## Al4GeO8 [C2/m], uniaxial strain ∥ [100]: +2%
DFT (r2SCAN) results
calculated E_g: 4.78 eV

## fcc copper, under +3.6% shear between [001] and [110]
HSEsol results
calculated E_g: 0.00 eV
experiment: unstrained Cu (Fm-3m): band gap 0 eV (a metal, no gap)

## TaAgCl6 [R-3], biaxially strained by -0.75% in the (0001) plane
PBEsol+SOC results
calculated E_g: 1.94 eV

## gallium(III) selenide [Cmc21]
r²SCAN+D3(BJ)-ATM results
calculated E_g: 1.15 eV
experiment: Ga2Se3 (β, Cc): band gap 2.04 eV (77 K, indirect, electroabsorption)

## CdMgCa2O4 [Cmmm]
DFT (r2SCAN) results
calculated E_g: 2.58 eV

## AlSc2YN4 [Pmmm]
hybrid DFT (HSE06) results
calculated E_g: 1.24 eV

## GaIn3PSb3 [R3m]
HSEsol results
calculated E_g: 0.00 eV

## Ga3La2Ca [P4/mmm], uniaxial strain ∥ [001]: +2.4%
hybrid DFT (HSE06) results
calculated E_g: 0.00 eV

## zinc-blende magnesium telluride, uniaxial strain ∥ [001]: -1%
DFT (LDA) results
calculated E_g: 2.16 eV
experiment: unstrained MgTe (F-43m): band gap 3.6 eV

## BiGa3Te6 [R3m], on the lattice of BiSb3Te6
hybrid DFT (HSE06) results
calculated E_g: 0.00 eV

## Au2Ir [I4/mmm]
r²SCAN+SOC results
calculated E_g: 0.00 eV

## CoSi2 [I4/mcm], on the lattice of CoGe2
DFT (LDA) results
calculated E_g: 0.00 eV

## Cd3Zn3Se2Te4 [Cm]
PBEsol0 results
calculated E_g: 1.72 eV

## yttrium orthovanadate [Cmcm]
HSE12 results
calculated E_g: 5.39 eV
experiment: YVO4 (I41/amd): optical gap 4.0 eV (approximate absorption edge)

## Rh10ScZr [C2/m], uniaxial ε_[100] = -2.25%, ε_⊥ = 0
hybrid DFT (HSE06) results
calculated E_g: 0.00 eV

## Pb2Sb2O4BrCl [Amm2], uniaxial strain ∥ [001]: -0.8%
DFT (r2SCAN) results
calculated E_g: 2.33 eV